PBEsol gives Ba8Cu3Ag3Zn2 (space group P1) an enthalpy of formation of -0.11 eV/atom. MS-PBEl gives Nb₃TaTi₄ (space group P4/mmm, no. 123) (remark: doubtful: it includes the strain energy of another functional's geometry) an enthalpy of formation of 0.11 eV/atom. SevenNet-0 (machine-learned potential) predicts that YSc₂Ga₂N₅ (space group R3m, no. 160) has an enthalpy of formation of -1.11 eV/atom. r2SCAN gives TiNi₂Pt (space group P4/mmm, no. 123) an enthalpy of formation of -0.67 eV/atom. MACE-MPA-0 (machine-learned potential) predicts that BaCa₂Sn₄ (space group Immm, no. 71) has an enthalpy of formation of -0.60 eV/atom. MACE-MPA-0 (machine-learned potential) gives ScWCr (space group Imma, no. 74) an enthalpy of formation of 0.08 eV/atom. r2SCAN gives TaPd₅Si (space group P4/mmm, no. 123) an enthalpy of formation of -0.53 eV/atom. PET-OMat-S (machine-learned potential) gives H4FeNBr3 (space group P63) an enthalpy of formation of -0.62 eV/atom. r2SCAN predicts that K₂TeO₄ (space group I4/mmm, no. 139) has an enthalpy of formation of -1.59 eV/atom. GAM gives WSSe (space group P3m1, no. 156) (P3m1 order with 13% unlike pairs) (remark: doubtful: it includes the strain energy of another functional's geometry) an enthalpy of formation of -0.23 eV/atom. LDA gives Ag₂InSbSe₄ (space group Cmme, no. 67) (remark: doubtful: it includes the strain energy of another functional's geometry) an enthalpy of formation of -0.24 eV/atom. WC gives MgZnGa (space group I4mm) an enthalpy of formation of -0.02 eV/atom. r2SCAN+rVV10 gives V₆CO₂ (space group P-31m, no. 162) an enthalpy of formation of -1.17 eV/atom. r2SCAN+rVV10 gives SiSe₂ (space group P-3m1, no. 164) (remark: doubtful: it includes the strain energy of another functional's geometry) an enthalpy of formation of -0.39 eV/atom. In the lab, SiSe2 (Ibam) shows a formation enthalpy of -180 kJ/mol, or -0.61 eV/atom (298 K, thermochemical tables). SevenNet-0 (machine-learned potential) gives Mg2LiAlTe4 (space group I-42m) an enthalpy of formation of -0.82 eV/atom. LDA gives Ca₂YS₃ (space group P-3m1, no. 164) (remark: doubtful: it includes the strain energy of another functional's geometry) an enthalpy of formation of -2.31 eV/atom. LAK gives Hf₂TaSi₂ (space group P4/mbm, no. 127) (remark: doubtful: it includes the strain energy of another functional's geometry) an enthalpy of formation of -0.79 eV/atom. HSE06 gives Au7Ge (space group Fm-3m) (remark: doubtful: it includes the strain energy of another functional's geometry) an enthalpy of formation of 0.07 eV/atom. RPA@PBEsol gives Mn₂AlIn (space group P4/mmm, no. 123) (remark: doubtful: it includes the strain energy of another functional's geometry) an enthalpy of formation of 0.06 eV/atom. r2SCAN+SOC gives Ta₄AlSn (space group I422, no. 97) an enthalpy of formation of 0.01 eV/atom. LDA predicts that MgCoCl₃I (space group P1, no. 1) (remark: doubtful: it includes the strain energy of another functional's geometry) has an enthalpy of formation of -1.08 eV/atom. SevenNet-l3i5 (machine-learned potential) gives Zr₂Ru₃Ni (space group R-3m, no. 166) an enthalpy of formation of -0.41 eV/atom. PET-MAD-S 1.6 (machine-learned potential) predicts that Hf₅Au (space group C2/m, no. 12) has an enthalpy of formation of -0.15 eV/atom. HSE06 gives MgZrCu (space group P4/nmm) an enthalpy of formation of -0.12 eV/atom. vdW-DF2 predicts that Ga₇AlSe₈ (space group P3m1, no. 156) has an enthalpy of formation of -0.63 eV/atom. SOGGA gives NbFeNi (space group Pma2, no. 28) an enthalpy of formation of -0.20 eV/atom. r2SCAN+D3(BJ) gives In₂Ga₄Te₃S₃ (space group Cm, no. 8) an enthalpy of formation of -0.55 eV/atom. LAK gives Cd₄SSe₂Te (space group I-42m, no. 121) (remark: doubtful: it includes the strain energy of another functional's geometry) an enthalpy of formation of -0.78 eV/atom. PBEsol gives Cs₂KCrBrCl₅ (space group I4mm, no. 107) an enthalpy of formation of -1.69 eV/atom. MACE-MPA-0 (machine-learned potential) gives V₄Mo₃ (space group R-3m, no. 166) an enthalpy of formation of -0.12 eV/atom. r2SCAN gives Sr₂CuN₂O₈ (space group C2/m, no. 12) an enthalpy of formation of -1.26 eV/atom. LAK gives TaNbN₂ (space group P3m1, no. 156) an enthalpy of formation of -0.88 eV/atom.